{"formula": "trigonal ordered In0.5Ga0.5Sb (11-20)", "sg": "P3m1", "case": "film 8.9 angstroms in thickness", "xc": "PBE+D3(BJ)", "remark": "doubtful: it includes the strain energy of another functional's geometry", "surface formation energy [J/m²]": 0.52}
{"formula": "cubic Fe9Co7", "sg": "Pm-3m", "xc": "PBE", "D(E) averaged from about 0.4 eV below to about 0.4 eV above EF [states/eV per atom]": 0.599, "spin polarisation near the Fermi level [%]": -42.78, "largest local magnetic moment (spin contribution) [μB]": 2.795}
{"formula": "TiOBr", "sg": "Pmmn", "case": "sheet, 1 layer", "xc": "rev-vdW-DF2", "D(E) averaged from about 0.2 eV below to about 0.2 eV above EF [states/eV per atom]": 0.567}
{"formula": "alpha-Si3N4", "sg": "P31c", "case": "neutral N vacancy (site 4 of 4), 28-atom cell", "xc": "HSE06", "computed largest gap near EF [eV]": 3.459, "computed HOMO-LUMO energy gap ΔEHL [eV]": 0.000, "total spin magnetic moment of the cell [μB]": 1, "largest local magnetic moment (spin contribution) [μB]": 0.116, "observed": "undoped Si3N4 (P31c): optical gap 5.6 eV (powder, diffuse reflectance edge)"}